Calculated properties

tetragonal Co4Ga5Mn (space group P4/mmm) by DFT (r2SCAN) -> density 8.79 g/cm³, energy relative to competing phases 33 meV/atom, cohesive energy per atom 3.81 eV atom⁻¹, density of states at the Fermi level 0.36 per eV per atom
LaBiOS2 (space group P4/nmm) by r2SCAN+rVV10 -> E_form -1.98 eV atom⁻¹
La7BiTa8O8N16 (space group Fmm2), (131) surface by DFT (r2SCAN) -> E_surf 1.52 J/m²
Mn5Si3-type Zr5Si3 (space group P63/mcm) by DFT-PBEsol -> B0 137 GPa
monoclinic CrHf7N16Sr8 (space group C2/m) by r2SCANh -> computed VBM–CBM gap 0.00 eV
monoclinic Ba2CaP2 (space group P21/c) by r2SCAN+rVV10 -> total magnetic moment per atom 0.00 μB/atom
Er2O7Ti2 pyrochlore by DFT (r2SCAN) -> E_form -3.68 eV atom⁻¹
monoclinic Se4SnTb2 (space group P2/m) by r2SCAN+rVV10 (remark: 4f moments left out) -> total magnetic moment per atom 0.00 μB/atom
α-Mn2O3 (space group Pbca) by r2SCAN+U -> largest atom-resolved magnetic moment 3.43 μ_B, magnetisation μ0M 1.76 T, energy gain of the FM state over the most stable alternative spin configuration 10 meV per magnetic atom; vs experimental value: ordered moment 3.3 μB (for Mn, 2 K, neutron powder diffraction)
monoclinic As8B15InP8 (space group C2) by r2SCANh -> average volume per atom 13.3 A^3/atom
Al4Si (space group I4/m), (231) surface by DFT (r2SCAN) -> E_surf 0.88 J/m²
tetragonal Ag2GeMgTe4 (space group I-4), carriers: holes by hybrid DFT (HSE06) -> smallest eigenvalue of the HSE06 hole effective mass tensor 0.36 m_e, HSE06 hole effective mass along the heaviest direction 0.62 m_e, assured DOS mass md* for holes from HSE06 0.50 m_e, valence band complexity factor Nv*K* from HSE06 1.0, assured hole Fermi surface complexity factor (HSE06) 1.0, smallest HSE06 direct gap between the top two valence bands near the band edge 0.02 eV